Simulation summary

With r2SCAN, we obtain for ZrNbCu (space group P4/nmm) an atomic volume of 18 A^3/atom. Calculations on Al4C2SeS (space group R3m) with r2SCAN yield an atomic volume of 16 A^3/atom. Calculations on Ca2BeN2 (space group I4/mmm) with r2SCAN yield an atomic volume of 14 A^3/atom. Calculations on Hf3TiN4 (space group R-3m) with r2SCAN yield an atomic volume of 11 A^3/atom. With r²SCAN+rVV10, we obtain for Cd3Te2Se (space group Cc) an atomic volume of 32 A^3/atom. With r²SCAN+U, we obtain for V3O6(AsO4) (space group P-4) an atomic volume of 12 A^3/atom. Calculations on Rh3B (space group Pnma) with r2SCAN yield an atomic volume of 12 A^3/atom. With r²SCAN+rVV10, we obtain for La3SnSi (space group Cmmm) an atomic volume of 31 A^3/atom. Calculations on Mg2AgCd8 (space group P4/mmm) with r2SCAN yield an atomic volume of 22 A^3/atom. Calculations on Ca4MgO5 (space group C2/m) with r2SCAN yield an atomic volume of 13 A^3/atom. With r2SCAN, we obtain for Y2WO6 (space group P42/mnm) an atomic volume of 14 A^3/atom. When Y2WO6 (P212121) is measured, the volume is 12.98 Å³/atom (diffraction). Calculations on Sr2RuH6 (space group Fm-3m) with r2SCAN yield an atomic volume of 12 A^3/atom. In the lab, it shows a volume of 12.19 Å³/atom (diffraction).